Calculated properties

At the DFT (LDA) level, In2GaP3 (P3m1) (remark: doubtful: it includes the strain energy of another functional's geometry) shows a heat of formation of -0.25 eV/atom.
At the HSE06@PBE level, SnSiO4 (Pmma, No. 51) (at 4.5 GPa) shows a calculated direct gap E_g,dir of 4.487 eV.
According to r2SCAN0, Ba2CoSi2O7 (P-421m) (spins ferromagnetic) has a calculated bandgap of 5.50 eV.
According to DFT-PBE, YAlN2 (R-3m) has an elastic modulus C13 of 86.63 GPa, an elastic modulus C33 of 403.6 GPa and an elastic modulus C44 of 97.97 GPa.
At the DFT-PBEsol level, W2MoSi6 (C222, No. 21) shows a longest Si–neighbour distance in the first coordination sphere of 2.671 Å.
At the DFT-PBE level, a nanosheet of VSnS4 (-0.75% biaxial strain in its plane) shows a calculated bandgap of 0.00 eV.
At the DFT (LDA) level, a nanosheet of Sc2Se2Te shows a m_e* of 0.64 mₑ.
At the PET-MAD-S 1.6+D3(BJ) (machine-learned potential) level, CdZnS2 (R3m, No. 160) shows a volume per atom of 22.0 Å³/atom.
According to DFT (LDA), MgLaYO4 (I4mm) (on the lattice of MgLaScO4) has a harmonic mean of the directional hole effective masses of 2.079 mₑ.
At the MACE-MPA-0 (machine-learned potential) level, Ag2Co7Sn3 (P3m1, No. 156) shows an elastic modulus C44 of 21.60 GPa.
At the DFT (LDA) level, ZrMoN2 (P-3m1, No. 164) (+3% biaxial strain in the (11-20) plane, other dimensions held) (remark: doubtful) shows an average electron speed at the Fermi level of 3.332 10⁵ m/s.
According to PBE+D3(BJ), rhombohedral MoS2 has a volume per atom of 17.2 Å³/atom. In the lab, it shows a volume of 17.73 Å³/atom (diffraction).
According to DFT-PBEsol, Ta2WC3 (C2/m, No. 12) (-2.4% uniaxial strain along [010]) has a unit-cell parameter a of 13.61 Å, a b-axis length of 3.045 Å, a c lattice constant of 6.295 Å, a density of 15.21 g/cm^3, a mean distance to the closest neighbouring atom of 2.185 Å and a min. Ta–1NN distance of 2.189 Å.
According to rSCAN, ThCr2Si2-type LaPd2As2 has a DOS near E_F (about ±0.2 eV) of 0.301 states/eV per atom.
According to DFT-PBE, Ta5Al2C3 (R-3m, No. 166) (at 4 GPa) has a relative volume variation of -1.793 %.
At the HSE06@PBE level, In5GaP6 (P31m) shows a calculated direct gap E_g,dir of 1.243 eV.